DFT results

According to DFT-PBEsol, ScInAl2N4 [P2/m] has a shear modulus (Hill average) of 149.0 GPa, a Young's modulus (Hill average) of 365.8 GPa, a Poisson's ratio (Hill average) of 0.227, a longitudinal speed of sound in a polycrystal of 8.713 km/s and a transverse speed of sound in a polycrystal of 5.176 km/s.
According to DFT-HSE06, Al4NP2As [P-4m2, No. 115] has an elastic Debye temperature of 545.1 K.
At the DFT (LDA) level, D022 tantalum trialuminide [I4/mmm, No. 139] shows a volume of 15.2 Å³ per atom. Measurements on it find a volume of 15.75 Å³/atom (293 K, diffraction).
At the r2SCAN+rVV10 level, MoOBr2I2 [C2/m] (+1.5% biaxial strain in the (001) plane) shows a calculated band gap of 0.00 eV.
According to DFT-PBEsol, Zr2AlN [R-3m, No. 166] (on the lattice of Zr2InN) has a density of states within about 0.2 eV of the Fermi level of 0.411 states/eV per atom and a mean Fermi velocity of 4.072 10⁵ m/s.
At the r2SCAN+SOC level, HgZn4SSe4 [R3m, No. 160] (+1% biaxial strain in the (10-10) plane) shows a calculated smallest direct gap of 0.518 eV.
According to DFT-r2SCAN, LaAgOSe [P4/nmm, No. 129] (-2% uniaxial strain along [001]) has a volume of 19.9 Å³ per atom.
According to DFT-r2SCAN, ThOsH6 [R-3m, No. 166] has a hole mass (harmonic mean over directions) of 2.320 m_e.
At the DFT-PBEsol level, MgTaPt2 [P4/mmm, No. 123] shows an elastic Debye temperature of 327.9 K.
At the DFT-PBEsol level, MgBi2S6 [C2/m, No. 12] (remark: doubtful) shows a mean electron effective mass of 0.33 electron masses.
At the DFT-HSE06 level, Ag3GeS4 [I-42m] shows an elastic constant C33 of 71.53 GPa, an elastic constant C44 of 19.49 GPa, a Poisson's ratio (Hill average) of 0.390, a longitudinal speed of sound in a polycrystal of 3.964 km/s, a transverse speed of sound in a polycrystal of 1.681 km/s and an elastic Debye temperature of 200.1 K.
According to DFT-r2SCAN, LaEuPo2 [P4/mmm, No. 123] (+1.5% shear strain between [001] and [100]) has a lowest optical phonon at the zone centre (negative if imaginary) of 38.84 cm⁻¹.
According to DFT-r2SCAN, chromium diboride [R-3m, No. 166] (on the lattice of MoB2) has a lowest optical phonon at the zone centre (negative if imaginary) of 198.0 cm⁻¹.
According to DFT-HSE06, Sr2Ca2Mg2AsP3 [Cm, No. 8] (+2.25% shear strain between [001] and [010]) has a calculated band gap of 1.75 eV.
At the DFT-PBEsol level, NbPdGe [I4mm] shows a density of states within about 0.2 eV of the Fermi level of 0.738 states/eV per atom, a mean Fermi velocity of 3.225 10⁵ m/s, a shear modulus (Hill average) of 45.13 GPa, a Young's modulus (Hill average) of 125.2 GPa, an elastic constant C11 of 235.7 GPa and an elastic constant C12 of 164.0 GPa.
At the DFT-PBEsol level, SrCu3O4 [Cmmm, No. 65] (-0.5% uniaxial strain along [010]) shows a net magnetic moment of 0.04 μB per atom.
According to DFT-PBEsol, YNi3Zn2 [P6/mmm, No. 191] has a formation energy of -0.39 eV per atom.
According to DFT-r2SCAN, OF2 [I41/amd] has a calculated band gap of 3.91 eV.
At the rev-vdW-DF2 level, Li2InAlS2Se2 [P1, No. 1] shows a calculated smallest direct gap of 2.258 eV.
According to DFT-PBEsol, KScO2 [P63/mmc, No. 194] (remark: doubtful: two programs disagree under PBEsol) has a birefringence (extraordinary less ordinary index) of -0.177.
At the DFT-PBEsol level, baddeleyite-type NbNO [P21/c, No. 14] shows a formation energy of -1.87 eV per atom.
According to DFT-r2SCAN, MgFePt2 [P4/mmm, No. 123] (+1% biaxial strain in the (001) plane, other dimensions held) has a lowest optical phonon at the zone centre (negative if imaginary) of 74.12 cm⁻¹.
According to DFT-r2SCAN, SrLi2SiTe4 [I-42m] (+2.4% biaxial strain in the (001) plane) has a calculated smallest direct gap of 1.001 eV.
At the DFT-PBEsol level, RhCu2Ag2 [C2/m, No. 12] shows a longitudinal speed of sound in a polycrystal of 4.479 km/s, a transverse speed of sound in a polycrystal of 1.937 km/s and an elastic Debye temperature of 270.4 K.
At the PET-OMat-S (machine-learned potential) level, NaAlSe2 [R3m, No. 160] shows an elastic constant C44 of 13.49 GPa, a Poisson's ratio (Hill average) of 0.289, a longitudinal speed of sound in a polycrystal of 4.358 km/s, a transverse speed of sound in a polycrystal of 2.374 km/s and an elastic Debye temperature of 282.6 K.
At the r2SCAN+SOC level, HfPdIn [P63/mmc] shows a density of states within about 0.2 eV of the Fermi level of 0.495 states/eV per atom.
At the PET-MAD-S 1.6 (machine-learned potential) level, MgAg2SiTe4 [I-4, No. 82] shows a shear modulus (Hill average) of 14.36 GPa, a Young's modulus (Hill average) of 38.76 GPa, an elastic constant C11 of 56.49 GPa, an elastic constant C12 of 37.29 GPa, an elastic constant C13 of 37.13 GPa and an elastic constant C33 of 51.60 GPa.
According to rMS-RPBEl, YAgSeTe [R-3m, No. 166] has a volume of 27.5 Å³ per atom.
According to DFT-PBEsol, Sn2HfSiO8 [C2/m, No. 12] has a lowest optical phonon at the zone centre (negative if imaginary) of 53.28 cm⁻¹, a mean electronic relative permittivity of 4.475 and a long-wavelength refractive index (mean over directions) of 2.115.
At the evGW@r2SCAN level, In2Al2N3As [C2, No. 5] (on the lattice of In2Al2N3P) shows a calculated smallest direct gap of 0.943 eV.
According to optPBE-vdW, Li3PSe4 [I-42m] has an elastic Debye temperature of 212.3 K.
According to DFT-PBEsol, NbRu3 [Pmm2] has a density of states within about 0.2 eV of the Fermi level of 1.057 states/eV per atom, a mean Fermi velocity of 3.717 10⁵ m/s, a Drude plasma energy (mean over directions) of 6.057 eV, a resistivity times mean free path, ρλ (mean over directions) of 6.319 10⁻¹⁶ Ω m² and an energy relative to the P63/mmc structure of 55.31 meV/atom.